Calculated properties

According to PET-MAD-S 1.6+D3(BJ) (machine-learned potential), InGaSSe [P-6m2] (remark: without LO-TO splitting) has a top zone-centre optical mode of 327 1/cm.
At the PET-OMAD-S (machine-learned potential) level, silver lanthanum tungstate (LaAgW$_2$O$_8$) [C2/m, monoclinic] (remark: without LO-TO splitting) shows a top zone-centre optical mode of 908 1/cm.
According to CHGNet 0.3.0 (machine-learned potential), baddeleyite-type TaNO (remark: without LO-TO splitting) has a top zone-centre optical mode of 690 1/cm. As measured, it has a highest zone-centre phonon of 835 cm⁻¹ (powder, Raman at ambient conditions).
At the SevenNet-l3i5 (machine-learned potential) level, chalcopyrite LiInTe2 [I-42d] (+3% biaxial strain in the (001) plane) (remark: without LO-TO splitting) shows a top zone-centre optical mode of 281 1/cm.
According to PBEsol, TiSiC$_2$ [R3m, rhombohedral] ((0001) in-plane biaxial strain of +2%, no out-of-plane cell relaxation) (remark: without LO-TO splitting) has a top zone-centre optical mode of 724 1/cm.
According to PBEsol, magnesium tin nitride (MgSnN$_2$) [P3m1, trigonal] (using the MgGeN$_2$ cell parameters) (remark: without LO-TO splitting) has a top zone-centre optical mode of 762 1/cm.
According to r²SCAN, WSiC$_2$ [P3m1, trigonal] (remark: without LO-TO splitting) has a top zone-centre optical mode of 834 1/cm.
According to PBE+D3(BJ), Mo4Te3 [R-3m] (remark: without LO-TO splitting) has a top zone-centre optical mode of 305 1/cm.
At the PBE+D4 level, InGaS$_2$ [P$\bar{6}$m2, hexagonal] (remark: without LO-TO splitting) shows a top zone-centre optical mode of 359 1/cm.
According to PBE+D3(BJ), 1T-hafnium diselenide (remark: without LO-TO splitting) has a top zone-centre optical mode of 219 1/cm.
At the MACE-MPA-0 (machine-learned potential) level, PbMgS2 [R-3m] (remark: without LO-TO splitting) shows a top zone-centre optical mode of 259 1/cm.
According to LDA, GaAl$_2$Sb$_3$ [P3m1, trigonal] (remark: without LO-TO splitting) has a top zone-centre optical mode of 331 1/cm.
At the MACE-MPA-0 (machine-learned potential) level, Cd$_2$InC [Cmcm, orthorhombic] (remark: without LO-TO splitting) shows a top zone-centre optical mode of 449 1/cm.
At the PET-OMAD-S (machine-learned potential) level, NbWSi4 [C2/m] (remark: without LO-TO splitting) shows a top zone-centre optical mode of 381 1/cm.
According to PBE, BC$_2$N [Pmm2, orthorhombic] (remark: without LO-TO splitting) has a top zone-centre optical mode of 1214 1/cm.
According to MACE-MPA-0 (machine-learned potential), Fe$_3$Sn [Fm$\bar{3}$m, cubic] (remark: without LO-TO splitting) has a top zone-centre optical mode of 225 1/cm.
At the PBEsol level, Au$_2$AgSn$_3$ [P$\bar{3}$m1, trigonal] (remark: without LO-TO splitting) shows a top zone-centre optical mode of 178 1/cm.
According to PBEsol, K3TaO8 [I-42m] (-1.5% biaxial strain in the (001) plane) (remark: without LO-TO splitting) has a top zone-centre optical mode of 902 1/cm. When unstrained K3TaO8 (I-42m) is measured, the highest zone-centre phonon is 833 cm⁻¹ (powder, room-temperature Raman).
At the PBE level, Cr3Si-type V$_3$As (+1.5% (110) biaxial strain) (remark: without LO-TO splitting) shows a top zone-centre optical mode of 283 1/cm.
At the PBEsol level, ScAl$_2$N$_3$ [P6$_3$mc, hexagonal] (remark: without LO-TO splitting) shows a top zone-centre optical mode of 809 1/cm.
At the PET-OMAD-S+D3(BJ) (machine-learned potential) level, Mg$_3$ZnS$_4$ [Pm$\bar{3}$m, cubic] (remark: without LO-TO splitting) shows a top zone-centre optical mode of 339 1/cm.
According to r²SCAN, HfTiB$_4$ [P6/mmm, hexagonal] (remark: without LO-TO splitting) has a top zone-centre optical mode of 863 1/cm.
At the MACE-MPA-0 (machine-learned potential) level, Sr$_2$PbTiO$_6$ [P4/mmm, tetragonal] (remark: without LO-TO splitting) shows a top zone-centre optical mode of 715 1/cm.
According to SevenNet-0 (machine-learned potential), CdGeCO [R3m, rhombohedral] (remark: without LO-TO splitting) has a top zone-centre optical mode of 622 1/cm.
According to PBEsol, NiCu2Al [F-43m] (at 6 GPa) (remark: without LO-TO splitting) has a top zone-centre optical mode of 334 1/cm.
At the r2SCAN+rVV10 level, In$_4$Se$_3$S [P3m1, trigonal] (remark: without LO-TO splitting) shows a top zone-centre optical mode of 267 1/cm.
According to SevenNet-0 (machine-learned potential), Mn$_2$ZrTiO$_6$ [R3, rhombohedral] (remark: not the ground state; without LO-TO splitting) has a top zone-centre optical mode of 610 1/cm.
At the PBEsol level, strontium carbide (SrC$_2$) [C2/c, monoclinic] (using the CaC$_2$ cell parameters) (remark: without LO-TO splitting) shows a top zone-centre optical mode of 1927 1/cm. Experimentally, unstrained SrC2 (I4/mmm) has a highest zone-centre phonon of 1847 cm⁻¹ (powder, Raman).
At the rev-vdW-DF2 level, ReMoS$_4$ [P$\bar{6}$m2, hexagonal] (remark: without LO-TO splitting) shows a top zone-centre optical mode of 452 1/cm.
At the MACE-MPA-0 (machine-learned potential) level, Ba$_2$SrSn$_3$O$_9$ [Cmmm, orthorhombic] (remark: without LO-TO splitting) shows a top zone-centre optical mode of 695 1/cm.
At the GFN1-xTB (tight binding) level, Cu4ICl3 [P-43m] (-1% biaxial strain in the (111) plane) (remark: without LO-TO splitting) shows a top zone-centre optical mode of 244 1/cm.
At the SevenNet-0 (machine-learned potential) level, SbVO$_4$ [I$\bar{4}$m2, tetragonal] (remark: not the ground state; without LO-TO splitting) shows a top zone-centre optical mode of 652 1/cm.